With HSEsol, we obtain for Ni2P (P-62m) a net moment of 0.0 μB/atom.

Calculations on Fe2As (No. 129) with PBE+U yield a net moment of 0.1 μB/atom.

Calculations on C15 ZrFe2 (Fd-3m) with r²SCAN yield a net moment of 1.2 μB/atom. Experiment gives it a saturation moment per atom of 1.04 μB (cubic Laves, polycrystal, 4.2 K, saturation magnetization).

Calculations on CoSb2O6 (No. 136) with HSE06+D3 (remark: D3 may have made this false; in its own antiferromagnetic order) yield a net moment of 0.0 μB/atom.

Calculations on V6O13 (No. 12) with r²SCAN yield a net moment of 0.2 μB/atom.

Calculations on orthoferrite SmFeO3 (Pnma) with optB86b-vdW (remark: in its own antiferromagnetic order; 4f moments left out) yield a net moment of 0.0 μB/atom. Measurements on it find a saturation moment per atom of 0.0082 μB (orthoferrite, in a saturating field, weak ferromagnetic moment of canted antiferromagnet).

With vdW-DF-cx, we obtain for ThSi2-type USi2 (remark: in its own antiferromagnetic order) a net moment of 0.0 μB/atom.

Calculations on columbite Nb2CoO6 with revPBE+D3 (remark: D3 may have made this false) yield a net moment of 0.3 μB/atom.

Calculations on CeSi (No. 62) with HSE06+D3 yield a net moment of 0.7 μB/atom. When it is measured, the saturation moment per atom is 0.875 μB (orthorhombic FeB-type, single crystal).

Calculations on spinel Fe2MnO4 (No. 227) with HSE yield a net moment of 0.7 μB/atom. Experimentally, it has a saturation moment per atom of 0.659 μB (spinel, polycrystal, 4.1 K, slowly cooled and annealed).

With r2SCAN+U, we obtain for fluorite TbO2 (4f electrons treated as valence) (remark: in its own antiferromagnetic order) a net moment of 0.0 μB/atom.

With r2SCAN+D4, we obtain for B2 CoHf (No. 221) a net moment of 0.5 μB/atom.

Calculations on Heusler InMnCu2 with r2SCAN+D4 yield a net moment of 1.0 μB/atom. In the lab, InMnCu2 (Fm-3m) shows a saturation moment per atom of 1 μB.

With r2SCAN+rVV10, we obtain for CuSm2BaO5 (No. 62) (remark: in its own antiferromagnetic order; 4f moments left out) a net moment of 0.0 μB/atom.

With vdW-DF2, we obtain for Cr2O3 (R-3c) (remark: in its own antiferromagnetic order) a net moment of 0.0 μB/atom.

Calculations on CoTa2O6 (P42/mnm) with PBE+D3 (remark: D3 may have made this false; in its own antiferromagnetic order) yield a net moment of 0.0 μB/atom.

Calculations on Al2FeO4 (No. 227) with HSEsol (remark: in its own antiferromagnetic order) yield a net moment of 0.0 μB/atom.

Calculations on SrFe2As2 (I4/mmm) with MS2 (remark: in its own antiferromagnetic order) yield a net moment of 0.0 μB/atom.

Calculations on C15 ZrV2 (Fd-3m) with GGA-PBEsol yield a net moment of 0.0 μB/atom.

With BLYP, we obtain for green phase CuDy2BaO5 (remark: in its own antiferromagnetic order; 4f moments left out) a net moment of 0.0 μB/atom.

With GGA-PBE, we obtain for W5Si3-type V5Si3 a net moment of 0.0 μB/atom.

Calculations on Sr2CuO2Cl2 (I4/mmm) with r2SCAN+D3 (remark: in its own antiferromagnetic order) yield a net moment of 0.0 μB/atom.

With HSE, we obtain for Th3P4-type Nd3Te4 (remark: 4f moments left out) a net moment of 0.0 μB/atom.

Calculations on V6BaO11 (No. 194) with vdW-DF2 yield a net moment of 0.6 μB/atom.

With PBE0, we obtain for hexagonal Pd2Ge a net moment of 0.0 μB/atom.

With r2SCAN+D3, we obtain for SnVRh2 (No. 139) (remark: in its own antiferromagnetic order) a net moment of 0.0 μB/atom.

With RPBE, we obtain for Al2Fe3Si4 (No. 63) a net moment of 0.0 μB/atom.

With PBE+D3, we obtain for Ni3S4 (No. 227) (remark: D3 may have made this false) a net moment of 0.0 μB/atom.

With vdW-DF3-opt2, we obtain for L21 MnCo2Ge a net moment of 1.2 μB/atom. In the lab, it shows a saturation moment per atom of 1.272 μB (polycrystal, saturation magnetisation from M-H loops at 5 K).

Calculations on YbFe2O4 (R-3m) with r²SCAN yield a net moment of 0.1 μB/atom.

Calculations on AlTiNi2 (No. 225) with r2SCAN+D3 yield a net moment of 0.0 μB/atom.

With revPBE, we obtain for cubic CoSe2 (Pa-3) a net moment of 0.3 μB/atom.